Simulation summary

- ordered Hf<sub>0.5</sub>Ti<sub>0.5</sub>Ag<sub>5</sub> [I4/mmm], uniaxially strained by +1% along [001], zero transverse strain: AM05 DOS within ~0.4 eV of E<sub>F</sub> 0.578 states/eV per atom
- PdCo6 [C2/m]: GGA-PBEsol mean distance d<sub>avg</sub> of the 12 nearest atoms from the Pd site 2.563 angstrom
- HgZn<sub>2</sub>Co<sub>3</sub>Zr<sub>3</sub> [Amm2], Amm2 ordering, 50% unlike pairs: r²SCAN V/N 16 Å³ per atom
- CaSb<sub>4</sub> [P2<sub>1</sub>/c]: r²SCAN average Sb-site bond length (first coordination sphere) 2.836 angstrom
- molybdenum diarsenide [C2/m], +1.2% (001) biaxial strain: DFT-LDA calculated VBM–CBM gap 0.0 eV; vs measured: unstrained MoAs2 (C2/m): band gap = 0 eV (a metal, no gap)
- GaNaSb [C2/m]: TM (remark: doubtful: it includes the strain energy of another functional's geometry) formation energy from the elements -0.2 eV per atom
- ordered Mg<sub>0.25</sub>Cd<sub>0.25</sub>Hg<sub>0.5</sub>S [R3m]: HSE V/N 25 Å³ per atom
- MoKRbCl<sub>4</sub>Br<sub>2</sub> [C2], ε_[001] = +2.4%, uniaxial: PBEsol+DMFT largest persistent d-electron local moment in the paramagnet 1.866 Bohr magnetons, max. d-shell μ<sub>inst</sub> 2.282 Bohr magnetons
- ordered Fr<sub>2</sub>KI<sub>0.5</sub>Cl<sub>2.5</sub> [P-3m1]: HSE calculated lowest direct bandgap 4.404 eV, harmonic average of the effective mass of holes over crystal directions 1.802 m₀
- C<sub>6</sub>Al<sub>2</sub>Cl<sub>10</sub>N<sub>2</sub>S<sub>4</sub> [P-1], under an applied pressure of 1.5 GPa: PET-MAD-S 1.6+D3(BJ) (machine-learned potential) V/N 20 Å³ per atom; vs measured: C6Al2Cl10N2S4 (P-1) at ambient pressure: volume = 22.63 Å³/atom (293 K, diffraction)
- Ni<sub>2</sub>CoTi [P4/mmm], -1% (001) biaxial strain: EAM (force field) energy difference ΔE with respect to the unstrained lattice 1.124 meV/atom, mean in-plane stress (negative in compression) -1.511 GPa
- Cs2Mg2Zn6As3P3 [Fmm2], Fmm2 order with 47% unlike pairs: r²SCAN calculated lowest direct bandgap 0.667 eV
- Co3Pd2Si5 [C2/m]: MACE-MPA-0 (machine-learned potential) lowest Γ-point phonon frequency excluding acoustic modes (imaginary reported as negative) -101.6 cm^-1
- Al<sub>2</sub>CoTeO<sub>8</sub> [Cmmm]: HSE calculated VBM–CBM gap 1.8 eV
- SnHgSrBa [F-43m]: sX-LDA calculated lowest direct bandgap 0.569 eV
- Ge<sub>2</sub>H<sub>2</sub>Cl<sub>4</sub> [P2<sub>1</sub>/c]: rVV10 (remark: doubtful) harmonic average of the effective mass of holes over crystal directions 2.029 m₀
- Si<sub>2</sub>H<sub>7</sub>N<sub>3</sub>O<sub>2</sub> [P-1]: rVV10 average electron effective mass 3.03 m₀
- RhSr<sub>2</sub>CdO<sub>5</sub> [Immm]: vdW-DF2 DOS within ~0.2 eV of E<sub>F</sub> 0.417 states/eV per atom
- HfSSe [P63mc], +0.75% uniaxial strain along [1-100]: r2SCAN+rVV10 calculated lowest direct bandgap 1.850 eV
- Ga2TeSe [P-3m1]: rev-vdW-DF2 (remark: doubtful: the gap is so narrow that the bands may be crossed or inverted) calculated lowest direct bandgap 0.078 eV; vs measured: GaTe0.5Se0.5 (alloy, monoclinic, C2/m): band gap = 1.8 eV (nanostructure, photoluminescence)
- Ni<sub>7</sub>Ti [P-6m2], constrained to the VNi<sub>7</sub> lattice: r²SCAN (remark: doubtful) stiffness matrix element C13 171.6 GPa, stiffness matrix element C33 402.0 GPa, stiffness matrix element C44 69.91 GPa, ν<sub>VRH</sub> 0.350, isotropic aggregate V<sub>P</sub> 6.277 km s⁻¹, v<sub>t</sub> (polycrystal) 3.016 km s⁻¹
- Sc<sub>3</sub>TeS<sub>2</sub> [P-3m1], under an applied pressure of 3 GPa: r2SCAN+D3(BJ) relative change in volume ΔV/V<sub>0</sub> -4.640 %
- GeI<sub>3</sub> [R-3]: r2SCAN+D3(BJ) V/N 43 Å³ per atom
- Ga<sub>3</sub>BP<sub>4</sub> [I-42m], under an applied pressure of 12 GPa: MACE-MPA-0 (machine-learned potential) V/N 16 Å³ per atom
- Mn3Pt4Ni4 [Immm]: GGA-PBEsol (remark: not the ground state) DOS within ~0.4 eV of E<sub>F</sub> 1.341 states/eV per atom, degree of spin polarisation around E<sub>F</sub> 12.72 %, largest atomic spin magnetic moment 3.167 Bohr magnetons
- ReW<sub>8</sub> [I4/mmm]: DFT-LDA (remark: without LO-TO splitting) highest Γ-point phonon frequency 203 cm^-1
- C<sub>6</sub>Cl<sub>2</sub>N<sub>2</sub>S<sub>4</sub> [P2<sub>1</sub>/c]: r2SCAN+D4 harmonic average of the effective mass of holes over crystal directions 3.426 m₀
- Ir<sub>2</sub>ZrSi<sub>2</sub> [I4/mmm]: GGA-PBEsol calculated VBM–CBM gap 0.0 eV
- Al<sub>3</sub>Cu<sub>2</sub>Pd [P4/mmm], -1.6% (001) biaxial strain: r2SCAN-L V/N 13 Å³ per atom
- SnPt<sub>2</sub>Np<sub>2</sub> [P4/mbm]: r²SCAN DOS within ~0.2 eV of E<sub>F</sub> 0.940 states/eV per atom, degree of spin polarisation around E<sub>F</sub> 45.60 %, largest atomic spin magnetic moment 3.637 Bohr magnetons
- NiPd<sub>2</sub>Fe<sub>3</sub> [Imma]: r2SCAN+rVV10 DOS within ~0.4 eV of E<sub>F</sub> 0.630 states/eV per atom, degree of spin polarisation around E<sub>F</sub> -59.14 %, largest atomic spin magnetic moment 3.214 Bohr magnetons
- Fe<sub>2</sub>RuSr<sub>3</sub>O<sub>9</sub> [P-3m1], +0.5% (11-20) biaxial strain: r²SCAN unit-cell parameter a 5.516 angstrom, c 6.785 angstrom, crystal density 5.778 g/cc, average nearest-neighbor distance 2.101 angstrom, shortest Sr nearest-neighbour distance 2.742 angstrom, maximum distance from Sr to its first-shell neighbors 2.783 angstrom